r2SCAN+rVV10 gives ZrCoCl₇ [C2/m, monoclinic] a crystal density of 3.01 g/cm³, an energy relative to competing phases of 22 meV atom⁻¹ and a cohesive energy of the solid of 3.84 eV per atom.
r2SCAN, of the electrons alone gives Au₅HgKS₄ [P2/m, monoclinic] a refraction index of 2.214 and a Δn of 0.388.
r2SCAN gives cubic double perovskite lead magnesium tungstate an ε_inf of 5.95, a min ω_opt(Γ) of -126 cm⁻¹ and a highest optical phonon frequency for q → 0 including the nonanalytic term of 849 cm⁻¹.
r2SCAN gives lanthanum copper oxytelluride (LaCuOTe) [P4/nmm, tetragonal] an ε_inf of 8.01, a min ω_opt(Γ) of 18 cm⁻¹, a highest optical phonon frequency for q → 0 including the nonanalytic term of 511 cm⁻¹ and an average frequency ω_avg of the polar lattice vibrations of 114 cm⁻¹.
r2SCAN gives zirconium germanate (ZrGeO₄) [P2/c, monoclinic] a total magnetic moment per atom of 0.0 μB/atom.
HSE06 gives TaRbS₃ [P6₃mc, hexagonal] a calculated band gap of 0.8 eV.
G0W0@r2SCAN predicts that double perovskite Ba2YSbO6 [Fm-3m] (start: r²SCAN) has a minimum direct G0W0 band gap (r2SCAN starting point) of 6.33 eV and a G₀W₀/r²SCAN gap difference Eg(direct) − Eg(fundamental) of 0.00 eV.
r2SCAN predicts that Sn₂Rh [Fm3̄m, cubic] has a crystal density of 8.84 g/cm³, a cohesive energy of the solid of 4.39 eV per atom and a DOS(EF) of 0.375 per eV per atom. Experimentally, Sn2Rh (CoGe2 type) has a density of 9.39 g/cm³ (low-temperature form).
r2SCAN, from the Fermi surface predicts that GaMgGe [P4/nmm, tetragonal] has an average plasma frequency ωp of 7.31 eV.
r2SCAN gives MoKAsO₆ [P312, trigonal] a heat of formation of -1.8 eV per atom.
r2SCAN+rVV10 gives indium sulfide (In₂S₃) [Fddd, orthorhombic] a mean atomic volume of 23 Å³/atom. Experiment gives In2S3 (R-3c) a volume of 21.83 Å³/atom (diffraction).
scattering in proportion to the density of states in r2SCAN gives SnGeI₄ [P2₁, monoclinic] (temperature: 300, doping: 20) a Seebeck coefficient at 300 K and an electron concentration of 10²⁰ cm⁻³ with a scattering rate proportional to the density of states of -194 μV/K and a S (p = 10²⁰ cm⁻³, T = 300 K, τ⁻¹ ∝ DOS) of 117 μV/K.
r2SCAN gives SrErGa [Pnma] a crystal density of 6.02 g/cm³ and a DOS(EF) of 0.014 per eV per atom.
PBEsol predicts that Hg₃Mg₅Sb [P6₃/mcm, hexagonal] has a mean atomic volume of 22 Å³/atom.
r2SCAN predicts that TiPdBa₂O₆ [Fm3̄m, cubic] has a calculated band gap of 0.9 eV.
HSE06 predicts that AcWN3 [R3c] has a calculated direct band gap of 1.94 eV and a calculated band gap including spin-orbit coupling of 1.73 eV.
PBEsol gives PtNiW [Imm2, orthorhombic] a line resistivity at 8 nm linewidth and 300 K (square cross-section) of 15.3 micro-ohm cm.
HSE06 predicts that RbCsSe [P4/nmm, tetragonal] has a calculated band gap of 2.8 eV.
PBEsol predicts that AlV₃C [Pm3̄m, cubic] has a calculated band gap of 0.0 eV.
PBEsol against the same structure gives rhodium oxyhydroxide (RhO(OH)) [R3m, rhombohedral] (compare: structure) a ΔE (PBEsol) with respect to the trial's reported lower-lying structure of 44 meV atom⁻¹.
r2SCAN, from the Fermi surface predicts that ZnIrFe₂ [P4/mmm, tetragonal] has an average plasma frequency ωp of 1.33 eV.
r2SCAN+rVV10 predicts that AgLiTe [P6₃mc, hexagonal] has a total magnetic moment per atom of 0.0 μB/atom.
rev-vdW-DF2 predicts that TiSi2 [I4/mmm] has a total magnetic moment per atom of 0.0 μB/atom.
r2SCAN predicts that V₅Cs₃O₁₄ [P31m, trigonal] has an ε_inf of 3.96, a min. optical phonon freq. of 47 cm⁻¹, a highest optical phonon frequency for q → 0 including the nonanalytic term of 1055 cm⁻¹, a largest principal refractive index of 2.13 and a max. principal BEC of V of 8.21 e.
PBEsol gives PtY₄Te₃ [Pm3̄m, cubic] a mean atomic volume of 27 Å³/atom.
r2SCAN predicts that Al₅PdMg₃ [P6̄2m, hexagonal] has a crystal density of 3.26 g/cm³, an energy relative to competing phases of 60 meV atom⁻¹, a cohesive energy of the solid of 3.24 eV per atom and a DOS(EF) of 0.24 per eV per atom.
Boltzmann equation in PET-MAD (on a structure that the potential relaxed and DFT didn't) predicts that HfNiS₂ [P6₃mc, hexagonal] (temperature: 300) has an orientationally averaged κph at T = 300 K from the BTE with MLIP force constants of 7.50 W/(m·K), a phonon thermal conductivity in the direction of highest conductivity at 300 K from Boltzmann transport calculations with an ML potential of 8.30 W/(m·K), a smallest eigenvalue of κ_lat (ML potential, phonon BTE, T = 300 K) of 7.10 W/(m·K), a max-to-min anisotropy ratio of the phonon thermal conductivity at 300 K from BTE calculations with a machine-learned force field of 1.17, an orientation-averaged phonon thermal conductivity at 300 K excluding phonon-isotope scattering (BTE with MLIP force constants) of 7.60 W/(m·K) and a mean frequency-normalised phonon linewidth at 300 K from MLIP-based Boltzmann transport of 3.2 %.
HSE06 predicts that calcium cyanate (CaC₂O₂N₂) [R32, rhombohedral] has a total magnetic moment per atom of 0.0 μB/atom.
a learned potential, at 300 K with vibrations, on a structure that the potential relaxed and DFT didn't gives Pt₃La₄ [I4̄3d, cubic] a vibrationally corrected equilibrium volume at 300 K (machine learning interatomic potential) of 26.94 Å³/atom.
r2SCAN+rVV10 gives klockmannite CuSe [P63/mmc] a total magnetic moment per atom of 0.0 μB/atom.
r2SCAN, static, by perturbation theory gives Mg₃Si₂O₉H₄ [P31m, trigonal] a static Kurtz–Perry effective NLO coefficient dKP of 0.45 pm/V and a max. static d_eff (all polarizations parallel) of 0.96 pm/V.
r2SCAN gives Nd₂W₂O₁₃Te₂ [P1̄, triclinic] (remark: without LO-TO splitting) a highest optical phonon frequency at Γ of 946 cm⁻¹.